Compound  Symmetry  System  observed  Method  Result
tetragonal WZn₃N₄  I4̄2m  -2% equibiaxial strain in (100)  -  TASK  calculated smallest direct gap 2.991 eV
PbBiVO5  P-1  at 10 GPa  -  r2SCAN meta-GGA  calculated smallest direct gap 3.075 eV
monoclinic Ga₂Al₃Sb₂As₃  Cm  -1% equibiaxial strain in (001)  -  HSE06 hybrid DFT  calculated smallest direct gap 1.722 eV; energy relative to the unstrained cell 2.011 meV/atom; mean in-plane stress, positive in tension -1.288 GPa
triclinic GaBrI₂  P1̄  8 GPa  -  r2SCANh  calculated smallest direct gap 2.346 eV
trigonal Pb₂MgSSe₂  P3̄m1  -  -  r2SCAN meta-GGA  calculated smallest direct gap 1.020 eV
CsKHgSe2  I-4m2  -  -  r2SCAN0  calculated smallest direct gap 1.669 eV
orthorhombic Ag₂CsI₃  Immm  -  -  DFT-LDA  calculated smallest direct gap 1.960 eV
stannite-type ZnCu₂GeSe₄  -  -  ZnCu2GeSe4 (I-4): band gap = 1.38 eV (powder, diffuse reflectance)  B3PW91  calculated smallest direct gap 1.108 eV
tetragonal Al₂GaAs₃  I4̄m2  -1% uniaxial deformation along [001]  -  GGA-PBEsol  calculated smallest direct gap 1.175 eV
Cs2YbCl4  I4/mmm  at 1.5 GPa  -  GGA-PBEsol  calculated smallest direct gap 0.759 eV
monoclinic CaGeP₂O₈  C2/m  in the unit cell of CaSnP₂O₈  -  r2SCAN meta-GGA  calculated smallest direct gap 4.584 eV
GeO2  I-4m2  -  GeO2 (rutile, P42/mnm): band gap = 4.68 eV (10 K, optical absorption)  HSE06 hybrid DFT  calculated smallest direct gap 5.773 eV
tetragonal Be₂SSe  P4̄m2  +1% equibiaxial strain in (100)  -  r2SCAN meta-GGA  calculated smallest direct gap 3.204 eV
rhombohedral ScTlF₆  R3̄  10 GPa  -  HISS  calculated smallest direct gap 7.619 eV
Y2SSe2  C2/m  on the lattice of Sc2SSe2  -  DD-RSH-CAM  calculated smallest direct gap 2.097 eV
hexagonal ZnLiP  P6₃mc  -  -  HSE06 hybrid DFT  calculated smallest direct gap 2.054 eV